Computed values

We ran HSE06 on Au3 Cs1 S2 (P-3m1, No. 164) and found that its theoretical band gap is 2.87 eV. When Au3 Ga1 (Pmmn, No. 59) is calculated with r²SCAN, the theoretical band gap is 0.00 eV. When Ga1 Na1 Sn2 (C2221, No. 20) is calculated with HSE06, the theoretical band gap is 0.54 eV. We ran HSE06 on elpasolite Cs2KFeF6 and found that its theoretical band gap is 5.32 eV. We ran r²SCAN on Mn2 Na14 O9 (P-3, No. 147) and found that its theoretical band gap is 0.64 eV. We ran DD-r2SCANH with spin-orbit coupling on potassium triselenide (K2Se3) (P21212, No. 18) and found that its theoretical band gap is 2.44 eV. We ran HSE06 on Bi2 Lu1 Pd2 Y1 (P-4m2, No. 115) and found that its theoretical band gap is 0.00 eV. When tetragonal platinum(II) sulfide is calculated with DD-r2SCANH with spin-orbit coupling, the theoretical band gap is 1.19 eV. In the lab, it shows a band gap of 0.64 eV (tetragonal, B17, polycrystal, thermal gap, p-type). We ran HSE06 on Cl1 Lu1 O2 Pb1 (P21/m, No. 11) and found that its theoretical band gap is 4.29 eV. When Cl1 I5 Pd1 Tl2 (Pc, No. 7) is calculated with r2SCAN+rVV10, the theoretical band gap is 0.44 eV. When KBBF (KBe2(BO3)F2) (R32, No. 155) (start: r²SCAN) is calculated with GW (G₀W₀@r2SCAN), the theoretical band gap is 10.13 eV. As measured, it has an optical gap of 8.43 eV (UV absorption edge). We ran HSE06 on Cs2 Na2 Te4 Ti1 (C222, No. 21) and found that its theoretical band gap is 2.07 eV. We ran r²SCAN on TiRh2Be (Fm-3m) and found that its theoretical band gap is 0.00 eV. When Na1 S2 V1 (Cm, No. 8) is calculated with HSE06, the theoretical band gap is 1.70 eV. We ran r2SCAN+U+rVV10 on sodium manganese dioxide (NaMnO2) (C2/m, No. 12) and found that its theoretical band gap is 2.28 eV. When Ba1 Lu2 O5 Zn1 (Pnma, No. 62) is calculated with HSE06, the theoretical band gap is 4.65 eV. We ran r2SCAN+rVV10 on zinc indium sulfide (ZnIn2S4) (Imma, No. 74) and found that its theoretical band gap is 1.19 eV. In the lab, ZnIn2S4 (hexagonal, P63mc) shows a band gap of 2.4 eV (powder, UV-vis diffuse reflectance). We ran r²SCAN on Ge2 Li2 O7 Ti1 (C2/c, No. 15) and found that its theoretical band gap is 3.39 eV. When O6 Sr2 Te1 Zn1 (P21/c, No. 14) is calculated with HSE06, the theoretical band gap is 3.50 eV. In the lab, O6 Sr2 Te1 Zn1 (C2/m) shows a band gap of 4.14 eV (powder, 298 K, diffuse reflectance). We ran HSE06 on Co1 Cs1 F6 K1 (F-43m, No. 216) and found that its theoretical band gap is 3.86 eV. When ordered Sb2Se1.5S1.5 (Pmc21, No. 26) is calculated with HSE06, the theoretical band gap is 1.50 eV. Measurements on Sb2Se1.5S1.5 (alloy, Pnma) find a band gap of 1.33 eV (nanostructure, optical absorption). We ran r2SCANh on Cu1 P1 Se1 (C2/c, No. 15) and found that its theoretical band gap is 1.08 eV. We ran HSE06 on M'-yttrium tantalate (P2/c, No. 13) and found that its theoretical band gap is 5.70 eV. Experiment gives it an optical gap of 5.1 eV (at an unstated temperature, from absorption and luminescence, on a powder). When Pd3 S5 Se1 (P21, No. 4) is calculated with r2SCAN+rVV10, the theoretical band gap is 0.65 eV. When Cd2 In5 Li9 Rh4 (Pmm2, No. 25) is calculated with r2SCAN+rVV10, the theoretical band gap is 0.00 eV. When SrCdI4 (C2/m) is calculated with r2SCAN+rVV10, the theoretical band gap is 2.71 eV. We ran r2SCAN+rVV10 on Nb2 O1 Te2 (I4/mmm, No. 139) and found that its theoretical band gap is 0.00 eV. We ran r2SCAN+rVV10 on Eu2(SO4)F2 (C2/c) and found that its theoretical band gap is 1.21 eV. We ran HSE06 on Cl3 N1 Os1 (P42nm, No. 102) and found that its theoretical band gap is 1.75 eV. When Eu4 La3 Rh4 Te5 (R-3m, No. 166) is calculated with PBE, the theoretical band gap is 0.00 eV. We ran r2SCAN+U on K5 Mo11 O31 (Pm, No. 6) and found that its theoretical band gap is 0.00 eV. When BaSiOS2 (P212121) is calculated with r2SCAN+rVV10, the theoretical band gap is 4.06 eV.